IrCo₅ (space group Cm, #8) by GGA-PBEsol => v_L (polycrystal) 5.936 km/s, aggregate shear-wave velocity V_S 3.269 km/s, Θ_D (elastic) 485.9 K
Ag₇In₂Ga₂Sn (space group Cmmm, #65), substitutional Pt impurity at the Ag site (next to 8 Ag and 4 Sn), 1 in every 14 substituted by r²SCAN => substitution energy -0.45 eV
Ba₂Pd₂LiAgZn₂ (space group Pm, #6) by r²SCAN => calculated density 6.166 g/cm³, mean nearest-neighbour distance 2.758 Å, mean nearest-neighbour (NN) distance of silver for a coordination number of 6 2.755 Å, mean nearest-neighbour (NN) distance of lithium for a coordination number of 6 2.666 Å
β-CuCNS (space group P6₃mc, #186), substitutional Cd impurity at the Cu site, 1 in every 8 substituted by GGA-PBEsol => substitution energy 1.76 eV
CoPtNiSi₃(112̄0) surface (space group R3m, #160), 5.6-Å-thick slab by r2SCAN+rVV10 (remark: doubtful: the cells may differ in a second way, such as a distortion that only some of them made, so their differences needn't come from the stated change) => D(E) averaged from about 0.2 eV below to about 0.2 eV above E_F 0.590 states/eV per atom
quadruple perovskite LaFe₄Cu₃O₁₂, neutral Cu-on-Fe antisite defect, supercell size: 40 atoms by BEEF-vdW => D(E) averaged from about 0.4 eV below to about 0.4 eV above E_F 0.426 states/eV per atom, max. atomic spin moment m_s 3.342 μB
Ba₂BiSbO₆ (space group R3̄, #148) by rMS-RPBEl => volume per atom 16.2 Å^3/atom [experiment: volume = 15.66 Å³/atom (diffraction)]
ZrTe, neutral Zr-on-Te antisite defect in a sheet, zirconium-rich, 36 atoms/cell by HSE (remark: doubtful: it includes the strain energy of another functional's geometry) => ΔE_f 1.70 eV
SnGe₁₂Si₃ (space group Pm, #6), substitutional P impurity at the Ge site (site 9 of 12), 1 in every 24 substituted by r²SCAN => unit-cell edge length a 6.983 Å, unit-cell edge length b 4.022 Å, c-axis lattice parameter 13.27 Å, mean distance between the dopant and its 4 nearest neighbours 2.411 Å, ΔV/V (per-atom volumes) 0.004 %
Ag₃Zn₃Al(0001) surface (space group P6₃/m, #176), 11.1-Å-thick slab by BEEF-vdW (remark: doubtful) => D(E) averaged from about 0.2 eV below to about 0.2 eV above E_F 0.252 states/eV per atom
FeOsIn₆ (space group Pmn2₁, #31) by TM => strong optical absorption onset E_onset at 10 μm⁻¹ 0.788 eV, reflectance at 589 nm 50.82 %, refractive index n (λ = 589 nm) 5.021, extinction coefficient k at 589 nm 2.141, refractive index n (λ = 193 nm) 0.699, extinction coefficient k at 193 nm 2.377
V₂MoMn (space group P4/mmm, #123), substitutional Fe impurity at the Mn site, 1 in every 8 substituted by r²SCAN => D(E) averaged from about 0.4 eV below to about 0.4 eV above E_F 0.573 states/eV per atom
YNiB₄ (space group I4/mmm, #139), neutral Y vacancy (site 2 of 2), supercell size: 24 atoms by LDA => D(E) averaged from about 0.4 eV below to about 0.4 eV above E_F 0.262 states/eV per atom
Pd₇Cu₅, film with its surfaces parallel to the (100) planes, ~7 Å thick ({10-10} of the parent hexagonal lattice) by LDA => D(E) averaged from about 0.2 eV below to about 0.2 eV above E_F 1.479 states/eV per atom
AlSCl (space group C2/m) by DD-r2SCANH => calculated maximum bandgap in the neighbourhood of the Fermi energy 6.181 eV, calculated E_LUMO − E_HOMO 6.181 eV
PdPtSi2 (space group Pmn21) by r2SCAN+rVV10+SOC => D(E) averaged from about 0.4 eV below to about 0.4 eV above E_F 0.252 states/eV per atom, enthalpy of mixing ΔH_mix from the Pnma end members PtSi and PdSi -13.30 meV/atom
hexagonal diamond Si (space group P63/mmc), Mn substituting for Si, 1 in 72 by M05 => total magnetic moment per cell 3 μB, max. atomic spin moment m_s 3.614 μB
Ti₂TaW₂N₅ (space group P3m1, #156), neutral W vacancy (site 2 of 2), pure-element reservoirs, 40-atom supercell by MACE-MPA-0 (machine-learned potential) => ΔE_f 0.42 eV
In₂Al₃P₄Sb (space group R3m, #160) by GGA-PBEsol (remark: without LO-TO splitting) => highest optical phonon frequency at Γ 437 cm⁻¹
Ag2Zn2TeO6 (space group C2/m) by LDA => CBM effective mass 0.46 m_0
InGa2TeSe2 (space group P1), P substituting for Se (site 4 of 4), 1 in 12 by r2SCAN+D3(BJ)-ATM => substitution energy 1.41 eV
Ag₄Al (space group I4/m, #87) by LDA (remark: without LO-TO splitting) => highest optical phonon frequency at Γ 215 cm⁻¹
Sr₆TiO₈ (space group Fm3̄m, #225), substitutional Ba impurity at the Sr site, 1 in every 12 substituted by vdW-DF-cx (remark: doubtful: it includes the strain energy of another functional's geometry) => substitution energy 0.77 eV
GaAl₂BAs₄ (space group Pmm2, #25), neutral B vacancy, pure-element reservoirs, 64-atom supercell by GGA-PBEsol => ΔE_f 1.34 eV
GaAlAs₂ (space group Pm, #6), neutral Ga self-interstitial, pure-element reservoirs, 48-atom supercell by LDA (remark: doubtful: it includes the strain energy of another functional's geometry) => ΔE_f 2.40 eV
Ca4Al3GaAs4O4 (space group Cm) by HISS (remark: doubtful: it includes the strain energy of another functional's geometry) => enthalpy of mixing ΔH_mix from the P63mc end members CaAlAsO and CaGaAsO 0.806 meV/atom
Zr5CSb3 (space group P63/mcm) by r²SCAN => unit-cell edge length a 8.401 Å, c-axis lattice parameter 5.876 Å
NbRh(110) surface (space group Pmma, #51), 7.8-Å-thick slab by PET-MAD-S 1.6 (machine-learned potential) => surface energy γ 2.72 J/m2
Mg₄ZnIn₅(100) surface (space group P1̄, #2), 10.1-Å-thick slab by r2SCAN+D3(BJ)-ATM => electron work function 3.78 eV
Ta₅Co(100) surface (space group C2/m, #12), 14.4-Å-thick slab by r²SCAN => electron work function 4.04 eV
CaCuO₂(001) surface (space group Cmcm, #63), 7.7-Å-thick slab by HSE12s => calculated lowest direct band-gap energy E_dir 1.246 eV
C14 Mg2Lu (space group P63/mmc) by PET-OMAD-S (machine-learned potential) => volume per atom 23.9 Å^3/atom